Compound & Symmetry & System & observed & Theory & Remark & Result \\
\hline
arsenic dioxide (AsO2) & C2/m, No. 12 & - & - & rev-vdW-DF2 & - & theoretical smallest direct gap 2.450 eV \\
BaAu2SnSeS3 & P1, No. 1 & - & - & HISS & - & theoretical smallest direct gap 2.459 eV; hole mass (harmonic mean over directions) 0.556 m_e \\
Al2SeSCl2 & Pm, No. 6 & +1.2% uniaxial strain along [010] & - & r2SCAN+D4 & - & theoretical smallest direct gap 4.082 eV \\
Zr5SSe9 & P3m1, No. 156 & at 3 GPa & - & r2SCAN+D3(BJ) & - & theoretical smallest direct gap 0.945 eV \\
RbAlBiH & P3m1, No. 156 & - & - & MS2 & - & theoretical smallest direct gap 1.023 eV \\
AgSeO3 & P21/m, No. 11 & - & - & B1WC & - & theoretical smallest direct gap 1.859 eV \\
IrAsS & Pmn21 & - & - & WC & - & theoretical smallest direct gap 1.416 eV \\
orthorhombic silicon disulfide & - & +1% uniaxial strain along [001] & - & LDA & - & theoretical smallest direct gap 3.115 eV \\
LiTlTiF6 & P312, No. 149 & - & - & HSE06 & - & theoretical smallest direct gap 5.184 eV \\
KNa4I5 & Immm, No. 71 & - & - & r2SCAN & - & theoretical smallest direct gap 4.347 eV \\
bismuth selenide (Bi2Se3) & C2/m, No. 12 & at 2 GPa & Bi2Se3 (layered, ambient-pressure phase, R-3m): band gap 0.16 eV (optical) & HSE06+D3 & - & theoretical smallest direct gap 0.725 eV \\
AlIn2GaP3Sb & Pm & - & - & HSE06 & - & theoretical smallest direct gap 1.107 eV \\
indium selenide bromide (InSeBr) & P21/m, No. 11 & - & - & PBEsol+D3(BJ) & - & theoretical smallest direct gap 1.359 eV \\
Be3Zn3S4Te2 & P3m1, No. 156 & -0.75% biaxial strain in the (0001) plane & - & HSE06 & - & theoretical smallest direct gap 2.348 eV; energy relative to the unstrained cell 1.144 meV/atom; mean in-plane stress, positive in tension -1.101 GPa \\
Al2PSb & P3m1, No. 156 & - & - & HSE12s & - & theoretical smallest direct gap 0.883 eV \\
C3S8 & P-1 & at 2 GPa & - & HISS & - & theoretical smallest direct gap 2.849 eV \\
wurtzite indium arsenide & - & - & InAs (wurtzite, P63mc): band gap 0.48 eV (nanostructure, 10 K, polarized photocurrent spectroscopy) & r2SCAN0 & - & theoretical smallest direct gap 1.470 eV \\
InScZnO4 & R3m & - & - & LDA & - & theoretical smallest direct gap 1.779 eV \\
potassium tetratitanate (K2Ti4O9) & C2/m, No. 12 & -2.4% uniaxial strain along [010] & unstrained K2Ti4O9 (C2/m): band gap 3.54 eV (optical absorption edge) & HSE06 & - & theoretical smallest direct gap 5.015 eV; energy relative to the unstrained cell 4.553 meV/atom; uniaxial stress, positive in tension -4.537 GPa \\
Cu2SiSe3 & P21/c & +1.5% biaxial strain in the (001) plane & - & M11 & - & theoretical smallest direct gap 6.622 eV \\
KTlO & C2/m & -2.4% uniaxial strain along [010] & - & DD-PBE0 & - & theoretical smallest direct gap 2.974 eV \\
PbSrAsSbO6 & F-43m, No. 216 & - & - & HSE06 & doubtful: two programs disagree under PBEsol & theoretical smallest direct gap 2.503 eV \\
C3H20Cl2N2O5Pt & P-1, No. 2 & at 2 GPa & - & HSE06+D3(BJ) & - & theoretical smallest direct gap 3.783 eV \\
AgMgInTe3 & Cm, No. 8 & - & - & PBEsol & - & theoretical smallest direct gap 0.376 eV \\